Calculated properties

orthorhombic NbTi₂B₄ (space group Imm2, no. 44) by r2SCAN meta-GGA → bulk modulus B_0 251 GPa
trigonal RbAlS₂O₈ (space group P3̄, no. 147) by r2SCAN meta-GGA → bulk modulus B_0 34 GPa
monoclinic RbGeICl₂ (space group Cm, no. 8) by r2SCAN+rVV10 → bulk modulus B_0 12 GPa
trigonal Hf₂NiN₂ (space group P3̄m1, no. 164) by r2SCAN meta-GGA → bulk modulus B_0 137 GPa
Ca2Al2SiO7 (space group P-421m) by r2SCAN meta-GGA → bulk modulus B_0 113 GPa [experimental value: Ca2Al2SiO7 (alloy, P-421m): bulk modulus 106.1 GPa (synchrotron X-ray diffraction)]
tetragonal Ir₂AlO₆ (space group P4₂/mnm, no. 136) by r2SCAN meta-GGA → bulk modulus B_0 274 GPa
orthorhombic Al₃Ti₁₀Sb₃ (space group Fmm2, no. 42) by r2SCAN meta-GGA → bulk modulus B_0 124 GPa
orthorhombic CrCeN₂ (space group Pnma, no. 62) by r2SCAN meta-GGA → bulk modulus B_0 191 GPa
triclinic AlNiTeO₆ (space group P1, no. 1) by r2SCAN+U → bulk modulus B_0 125 GPa
monoclinic Ba₂CN₂Cl₂ (space group C2/m, no. 12) by r2SCAN meta-GGA → bulk modulus B_0 39 GPa
monoclinic Al₂₂Mg₇O₄₀ (space group Cm, no. 8) by r2SCAN meta-GGA → bulk modulus B_0 203 GPa
cubic Al₆Sr₄O₁₂S (space group I4̄3m, no. 217) by r2SCAN meta-GGA → bulk modulus B_0 89 GPa
tetragonal Cr₂Sr₃O₇ (space group I4/mmm, no. 139) by r2SCAN+U → bulk modulus B_0 150 GPa
trigonal CdLiNaO₂ (space group P3m1, no. 156) by r2SCAN meta-GGA → bulk modulus B_0 77 GPa
Mg5TeSe4 (space group I-4m2) by r2SCAN+rVV10 → bulk modulus B_0 48 GPa
cubic ordered Hg₀.₇₅Zn₀.₂₅S (space group P4̄3m, no. 215) by r2SCAN+rVV10 → bulk modulus B_0 66 GPa